First-principles data

Ge substituting for Ga in MgLaPd2Ga in I-4m2 (1 in 5) was studied in r²SCAN, where its energy of substitution equals 0.13 eV.
A neutral Sn interstitial in SnC in P3m1 (30-atom cell) was studied in HSE06@PBE, where its calculated largest energy gap near the Fermi level equals 0.677 eV and its calculated highest occupied to lowest unoccupied eigenvalue gap equals 0.677 eV.
Within r²SCAN, a neutral Rb interstitial in RbKAlF5 in Pmmm (32-atom cell) is found to have a maximum host-atom displacement of 0.522 Å.
The (010) surface of LiC2HO2 in P-1 (9.4 Å film) was studied in mTASK, where its electron affinity (EA) equals 2.04 eV.
Within HSE06+D3(BJ), a two-dimensional (2D) nanosheet of HfPt4S4Se6 in C2/m (layer count 2) is found to have a calculated lowest direct bandgap of 1.470 eV.
Within r²SCAN, the (10-10) surface plane of CoV in P63/mmc (film 8.1 angstroms in thickness) (remark: doubtful) is found to have a magnetization M of 0.74 μ_B/atom.
In experiments on SnSe (Fm-3m), the volume is 27.27 Å³/atom (diffraction). SnSe in P21/m was studied in r²SCAN+rVV10, where its cell volume per atom equals 26.8 Å³/atom.
A vanadium-on-gallium substitution in chalcopyrite CuGaSe2 (1 out of 8) was studied in SOGGA (remark: doubtful: it includes the strain energy of another functional's geometry), where its energy of substitution equals 0.78 eV.
The (111) surface plane of Hf2Ru6C in Fm-3m (film 13.7 angstroms in thickness) was studied in GGA-PBEsol, where its average DOS within approximately ±0.2 eV of the Fermi level equals 1.088 states/eV per atom.
Within r²SCAN+rVV10, a neutral Cd-on-Sn antisite (site 2 of 2) in PbCdSn2Se4 in P2/m (32-atom cell, from the pure elements) is found to have a formation energy E_f of -0.56 eV.
KCaBiI6 in P312 was studied in GGA-PBEsol, where its conduction-band effective mass equals 0.88 m_0.
YAu2Ga2 in I4/mmm was studied in r²SCAN, where its a-axis lattice constant equals 4.025 Å, its c-axis length equals 12.16 Å, its mass per unit volume equals 10.49 g/cm3, its mean NN distance equals 2.731 Å and its shortest interatomic distance equals 2.626 Å.
SrScAgTe3 in Cmcm was studied in AM05, where its cell volume per atom equals 28.2 Å³/atom.
The (11-20) surface plane of Ta3AsP2 in P-6m2 (film 5.0 angstroms in thickness) was studied in HISS, where its WF equals 4.47 eV.
Within HSE06, the Sc_Fe defect in FeB in Cmcm (1 out of 12) is found to have an average DOS within approximately ±0.4 eV of the Fermi level of 0.254 states/eV per atom, a spin polarization around the Fermi energy of -18.86 %, a total magnetization of the cell of 27.31 μ_B and a largest single-site spin moment (m_max) of 2.821 μ_B.
Within r²SCAN, the (10-11) surface plane of WN2 in P6422 (film 11.9 angstroms in thickness) is found to have a mean NN distance of 1.790 Å, a geometric slab thickness excluding atomic radii of 10.58 Å and a shortest interatomic distance of 1.700 Å.
Ti2WAl in P4/mmm was studied in GGA-PBEsol, where its lowest optical phonon frequency at Γ (imaginary shown as negative) equals 189.4 1/cm.
The Au_Ga^× defect in Mg4Au3Ga in P4/mmm (periodic cell with 32 atoms) was studied in r²SCAN, where its mean outward relaxation of the nearest neighbours around the defect equals -0.025 Å and its maximum host-atom displacement equals 0.090 Å.
Within HSE06, the P_i^× defect in La3PSe2 in C2/m (periodic cell with 36 atoms) is found to have an average DOS within approximately ±0.4 eV of the Fermi level of 0.347 states/eV per atom.
Within BEEF-vdW, the Fe_Ir defect (site 1 of 2) in Sc2Ir3Rh3B4 in P2/m (1 out of 6) is found to have an average DOS within approximately ±0.4 eV of the Fermi level of 0.427 states/eV per atom.
Within r²SCAN, the (101) surface plane of Ru4NiAl5 in P4/mmm (film 11.7 angstroms in thickness) is found to have an E_surf of 2.74 J m-2.
Within PET-MAD-S 1.6 (machine-learned potential), the Sc_Pt defect (next to 3 Pt and 3 Te) in mitrofanovite Pt3Te4 in R-3m (1 out of 12) is found to have an energy of substitution of -1.36 eV.
Ru substituting for Ge in ilmenite-type MgGeO3 in R-3 (25% Ru) was studied in rSCAN, where its calculated highest occupied to lowest unoccupied eigenvalue gap equals 0.353 eV.
Sc5AlN6 in Cmmm was studied in r²SCAN, where its conduction-band effective mass equals 0.26 m_0.
Within GGA-PBEsol, Sr2Bi2O5 in P21/m is found to have a calculated largest energy gap near the Fermi level of 2.239 eV and a calculated highest occupied to lowest unoccupied eigenvalue gap of 2.239 eV.
Within r²SCAN+D4, the La_i^× defect in LaAu6Si2 in P4/mmm (periodic cell with 36 atoms) is found to have an average DOS within approximately ±0.4 eV of the Fermi level of 0.338 states/eV per atom.
The (101) surface plane of Ca4La2As3O2 in I4/mmm (film 4.4 angstroms in thickness) was studied in HSE06, where its WF equals 2.35 eV.
Within r²SCAN, the V_Mg^× defect in Mg2Hf2Zr in I4/mmm (25 atoms per supercell, pure elements as reference) is found to have a formation energy E_f of 1.55 eV.
The Zr_Cu defect in PtCu3 in Pm-3m (1 out of 24) was studied in BEEF-vdW (remark: doubtful: it includes the strain energy of another functional's geometry), where its energy of substitution equals -1.64 eV.
Within rMS-RPBEl, the Sb_Ti defect in NiAs-type TiS (1 out of 18) (remark: doubtful: it includes the strain energy of another functional's geometry) is found to have an energy of substitution of 5.02 eV.
Within GGA-PBEsol, the Ga_Ru^× defect in RuGaF6 in R-3 (periodic cell with 32 atoms) is found to have a total magnetization of the cell of 3 μ_B and a largest single-site spin moment (m_max) of 0.692 μ_B.
Within WC, the (001) surface of TiW2 in I4/mmm (19.0 Å film) (remark: doubtful: it includes the strain energy of another functional's geometry) is found to have an E_surf of 4.44 J m-2.